Simulation summary

Formula	Symmetry	Case	Theory	Remark	Result	experiment
HgSnBr6	-	atomically thin sheet	PBE+D3(BJ)	-	electron affinity χ 5.00 eV	-
Ge4SSe3	P4/mmm	-	PBEsol	-	bulk modulus B 68 GPa	-
PbCaSb4O12	P-31m	+1% uniaxial strain along [1-100]	PBEsol	-	V/N 14.0 A^3/atom	-
TiCr2NbO8	Cmmm	-	r2SCAN	-	ρ 4.978 g/cc; average distance from each atom to its closest neighbor 1.947 Å; unit-cell edge length a 6.435 Å; unit-cell parameter b 6.473 Å; unit-cell edge length c 5.970 Å; mean Cr-site bond distance (CN = 6) 1.946 Å	-
Mg2SiO4	P-3m1	-	HSE06+D3(BJ)	-	calculated E_g^dir 6.588 eV	Mg2SiO4 (forsterite, Pnma): band gap = 8.4 eV (single crystal)
Cr3FeSi4	R3	+3.6% biaxial strain in the (0001) plane	PBE	-	magnetic moment 0.37 μB/atom	-
CrCdTe2	R3m	-	PET-OMat-S (machine-learned potential)	without LO-TO splitting	top zone-centre optical mode 193 cm⁻¹	-
zinc-blende cadmium(II) telluride	-	+2% biaxial strain in the (111) plane, other dimensions held	bond-order (force field)	-	strain energy 7.137 meV per atom; average in-plane stress (σ_xx + σ_yy)/2 (tensile > 0) 1.611 GPa	-
MgZn3S4	P-43m	-1.5% biaxial strain in the (111) plane	LDA	-	calculated band-gap energy 2.04 eV	Zn0.75Mg0.25S (alloy, P63mc): band gap = 3.95 eV (film, 300 K, optical transmission)
Ga6P5As	P3m1	+1% biaxial strain in the (0001) plane	GFN1-xTB (tight binding)	-	strain energy 2.124 meV per atom; average in-plane stress (σ_xx + σ_yy)/2 (tensile > 0) 1.476 GPa	-
CuInBi	I4mm	-	PBE	-	density of states within about 0.2 eV of the Fermi energy 0.419 states/eV per atom	-
CrMoN2	P-6m2	on the lattice of TiMoN2	PBEsol	-	average distance from each atom to its closest neighbor 2.116 Å; mean Cr-site bond distance (CN = 6) 2.106 Å	-
Ag2LiCl2Br	P3m1	+1.5% biaxial strain in the (0001) plane	PBEsol	-	V/N 20.3 A^3/atom	-
ScAl3O6	Cm	on the lattice of GaAl3O6	PBE	-	calculated E_g^dir 3.763 eV	-
Pb2HfNbO6	P4/mmm	-0.5% uniaxial strain along [001]	PBEsol	-	strain energy 0.363 meV per atom; uniaxial stress σ (positive in tension) -1.425 GPa	-
NaRuO2	R-3m	-1.5% uniaxial strain along [0001]	r2SCAN	-	magnetic moment 0.25 μB/atom	-
beta-TaNO	P21/c	-	r2SCAN	-	formation energy from the elements -2.20 eV atom⁻¹	-
HfTiB4	P6/mmm	+1.2% uniaxial strain along [0001]	r2SCAN	-	mean ε_trans -0.194 %	-
cubic BaZrO3	Pm-3m	-1.6% uniaxial strain along [110]	SevenNet-0 (machine-learned potential)	-	V/N 15.3 A^3/atom	unstrained BaZrO3 (Pm-3m): volume = 14.73 Å³/atom (diffraction)
MnPtNi2	Pmm2	-1% biaxial strain in the (001) plane	PBEsol	-	magnetic moment 1.22 μB/atom	-
HgZnSe2	P3m1	+0.8% biaxial strain in the (10-10) plane	PBE	-	V/N 27.2 A^3/atom	-
WMoIrPt	Pmm2	+2% uniaxial strain along [001], other dimensions held	LDA (VWN)	-	density of states within about 0.2 eV of the Fermi energy 0.527 states/eV per atom; mean Fermi velocity ⟨v_F⟩ 5.230 10⁵ m/s	-
ScInAl2N4	P3m1	-	PBEsol	-	V/N 12.6 A^3/atom	-
LiMnRhO4	Imma	-1% uniaxial strain along [100]	PBE+U	-	magnetic moment 0.43 μB/atom	-
Pt3TeSe5	Cm	+0.8% biaxial strain in the (010) plane	PBE+D3(BJ)	-	maximum first-shell bond length around tellurium 2.660 Å; out-of-plane strain ε_⊥ for the (010) orientation -0.447 %	-
Pt3Zn3SnSb	Pmm2	-	PBE	-	maximum first-shell bond length around antimony 3.074 Å	-
PbBiSbTe4	I-4m2	-	MACE-MPA-0 (machine-learned potential)	-	V/N 36.1 A^3/atom	-
Ge2Sc2Te5	P3m1	-	HSE06	-	calculated band-gap energy 0.00 eV	-
AuCu6	R-3m	-1% uniaxial strain along [0001]	LDA	-	density of states within about 0.2 eV of the Fermi energy 0.297 states/eV per atom	-
Cd2ZnCl6	-	atomically thin sheet, +3.6% biaxial strain in its plane	WC	-	calculated band-gap energy 4.08 eV	-
CaTl2Si2	P4mm	-0.5% biaxial strain in the (110) plane	PBE	doubtful	density of states within about 0.2 eV of the Fermi energy 0.274 states/eV per atom	-
beta-lithium metagallate	-	-	PBE	-	V/N 11.2 A^3/atom	volume = 10.75 Å³/atom (diffraction)